Simulation summary

| Compound | Symmetry | System | expt. | Method | Remark | Result |
|---|---|---|---|---|---|---|
| indium(II) telluride | #221 | - | InTe (I4/mcm): formation enthalpy -71.2 kJ/mol (298.15 K, direct synthesis in a calorimetric bomb) | LDA | - | E_form -0.1 eV/atom |
| TaNb2P3 | P2/m | - | - | r²SCAN+rVV10 | doubtful: it includes the strain energy of another functional's geometry | E_form -0.7 eV/atom |
| WMoP2I2 | P-6m2 | - | - | rev-vdW-DF2 | - | volume 22 A^3/atom |
| CdHgZnTe3 | #156 | - | - | PBEsol | doubtful: the gap is so narrow that the bands may be crossed or inverted | theoretical minimum direct band gap 0.076 eV |
| La2ScAlO6 | #148 | +1.6% biaxial strain in (0001), no Poisson relaxation | - | SevenNet-0 (machine-learned potential) | - | ΔE vs. the undeformed cell 7.624 meV per atom; mean in-plane stress σ∥ (positive = tensile) 5.982 GPa |
| Hf2Ti2C3N | #160 | P = 3 GPa | - | PBE | - | change in cell volume -1.192 % |
| Pb2SnTiO6 | #123 | - | - | PBEsol | - | E_form -1.9 eV/atom |
| ScGe2TaO6 | #225 | P = 12 GPa | - | PBE | - | lattice constant a 7.874 Å; density 6.356 g/cc; avg. NN distance rNN 2.114 Å; minimum first-shell distance around Ta 1.939 Å; longest Ta–neighbour distance in the first coordination sphere 1.939 Å; change in cell volume -6.264 % |